Compound; Space group; System; lab value; Method; Remark; Result
2H-plumbous iodide; -; -; -; MS2; -; electron effective mass 0.35 electron masses
MgCd3Zn2Te6; P3m1; -; -; PBEsol+D3; -; computed smallest direct gap 0.999 eV
Sn4Ge3C; P-43m; -; -; DFT (LDA); -; bulk modulus 68 GPa
Mg2Hg3Te5; Imm2; +2.25% shear strain between [100] and [010]; -; DFT-PBEsol; -; electron effective mass 0.04 electron masses
GaAl2As3; P3m1; -; -; PET-MAD-S 1.6 (machine-learned potential); -; elastic Debye temperature 358.3 K
orthorhombic tridymite (SiO2); C2221; -0.75% uniaxial strain along [100]; unstrained SiO2 (C2221): volume 15.08 Å³/atom (diffraction); DFT-PBEsol; -; volume 15.2 Å³ per atom
Ti5Nb2N7; C2/m; +0.75% biaxial strain in the (010) plane; -; PET-OMat-S (machine-learned potential); -; "energy relative to the unstrained cell 1.782 meV/atom; mean in-plane stress, positive in tension 3.716 GPa"
GeBiSb3S7; P3m1; at 1 GPa; -; DFT (LDA); -; computed smallest direct gap 0.253 eV
In4TeSeS2; P3m1; -; -; PBE+D3(BJ); -; formation energy -0.46 eV per atom
LiCuBi; F-43m; -; -; DFT-PBEsol; -; volume 20.5 Å³ per atom
Ta2Nb2MoC5; Imm2; -; -; PET-OMat-S (machine-learned potential); -; volume 11.2 Å³ per atom
WMoS4; P-6m2; +2% uniaxial strain along [11-20], other dimensions held; unstrained WMoS4 (alloy, P63/mmc): smallest direct gap 1.92 eV (80 K, reflectance); PBE0; -; computed smallest direct gap 2.734 eV
MoSeTe; P-6m2; -4.5% biaxial strain in the (0001) plane; -; PET-OMat-S+D3(BJ) (machine-learned potential); -; volume 20.4 Å³ per atom
LiZn; Fd-3m; -; -; PET-OMat-S (machine-learned potential); -; formation energy -0.23 eV per atom
PbRuO3Se; Amm2; on the lattice of PbRuO3S; -; DFT-PBEsol; -; magnetic moment 0.17 μB per atom
TiWO5; Pmn21; +2.4% shear strain between [100] and [001]; -; DFT-PBEsol; -; "energy relative to the unstrained cell 0.428 meV/atom; shear stress 0.438 GPa"
Ga4As3Bi; Pmm2; -; -; DFT-PBEsol; -; "lattice constant a 4.111 Å; lattice constant b 8.244 Å; lattice constant c 5.829 Å; density 5.990 g/cm³; mean distance to the nearest neighbour 2.488 Å; shortest distance from As to its first shell of neighbours 2.442 Å"
Sb4Se3Te3; -; ultrathin sheet, +1.5% uniaxial strain along a shortest lattice vector; -; HSE06@PBE; -; computed band gap 0.89 eV
fcc elemental ruthenium; -; -; Ru (P63/mmc): volume 13.55 Å³/atom (diffraction); DFT-PBEsol; -; volume 13.4 Å³ per atom
wurtzite magnesium telluride; -; -; -; DFT-PBE; -; electron effective mass 0.17 electron masses
tripotassium antimonide (K3Sb); P63/mmc; +1% biaxial strain in the (0001) plane; unstrained K3Sb (P63/mmc): volume 42.02 Å³/atom (diffraction); SevenNet-l3i5 (machine-learned potential); -; volume 44.9 Å³ per atom
Fe6ZnSi; P2/m; -; -; DFT-PBE; -; "lattice constant a 2.519 Å; lattice constant b 7.745 Å; lattice constant c 4.974 Å; density 7.535 g/cm³; mean distance to the nearest neighbour 2.439 Å; β of the conventional cell 103.3 °"
HfZr2NbO8; Pmm2; -1.6% uniaxial strain along [001]; -; DFT-PBEsol; doubtful; density of states within about 0.4 eV of the Fermi level 0.255 states/eV per atom
RhPtAl2; P4/mmm; -; -; PW91; -; computed band gap 0.00 eV
Mn3Ni3Sn2; Amm2; +2.4% biaxial strain in the (001) plane; -; SevenNet-l3i5 (machine-learned potential); -; "energy relative to the unstrained cell 8.243 meV/atom; mean in-plane stress, positive in tension 3.974 GPa"
HgBi3; I4/mmm; -; -; vdW-DF-cx; doubtful; density of states within about 0.2 eV of the Fermi level 0.507 states/eV per atom
Ti3CN2; C2/m; -; -; DFT-PBEsol; -; density of states within about 0.4 eV of the Fermi level 0.343 states/eV per atom
AuGaAl; F-43m; -; -; SevenNet-0 (machine-learned potential); without LO-TO splitting; highest zone-center phonon 187 cm⁻¹
Cd5S2SeTe2; R3m; -1.5% uniaxial strain along [0001]; -; DFT (r2SCAN); -; "lattice constant a 4.402 Å; lattice constant c 53.02 Å; density 5.377 g/cm³; mean distance to the nearest neighbour 2.620 Å; shortest distance from Cd to its first shell of neighbours 2.529 Å; longest distance from Cd to its first shell of neighbours 2.821 Å"
HfZrTiS6; P3m1; -; -; DFT (r2SCAN); -; "density 5.097 g/cm³; mean distance to the nearest neighbour 2.507 Å; lattice constant a 4.661 Å; lattice constant c 8.828 Å; mean distance from the S site to its first shell of neighbours 2.853 Å"
Ba2YCu3O8; P4/mmm; at 8 GPa; -; AM05; -; computed band gap 0.00 eV
WMoTe4; P21/m; -; -; rVV10; -; "lattice constant a 6.391 Å; lattice constant b 3.562 Å; lattice constant c 14.20 Å; density 8.125 g/cm³; mean distance to the nearest neighbour 2.786 Å; β of the conventional cell 91.62 °"